Calculated properties

Crystal	Symmetry	System	experiment	Functional	Atomic volume [A^3/atom]
Nb5CoSi2	P-4m2	-	-	r²SCAN	15.6
Ge5Si4C	Imm2	-	-	SevenNet-l3i5 (machine-learned potential)	19.6
BaCaAl4Se4Te4	C222	ε_[010] = +1.5%, uniaxial	-	r²SCAN	31.4
CeRu2As2	I4/mmm	-	-	PET-OMat-S (machine-learned potential)	18.3
PbSrSc4O8	P-31m	-	-	DFT-LDA	15.6
MgMn2Hg2Te5	Imm2	-	-	r²SCAN	33.7
Ge6Se5Te	C2/m	ε_[010] = +0.5%, uniaxial	-	BEEF-vdW	25.3
InAlSb2	P-4m2	under 2 GPa pressure	-	r²SCAN	31.0
Sc2InTe	P63/mmc	-	-	r²SCAN	25.6
Al6C3N2	R-3m	at 6 GPa	Al6C3N2 (R-3m) at ambient pressure: volume 11.08 Å³/atom (diffraction)	GGA-PBEsol	10.9
NbRh	Pmma	-	NbRh (P4/mmm): volume 15.38 Å³/atom (diffraction)	PET-OMAD-S (machine-learned potential)	15.3
HfSi3C2Ge2	P-4m2	-	-	SevenNet-l3i5 (machine-learned potential)	15.7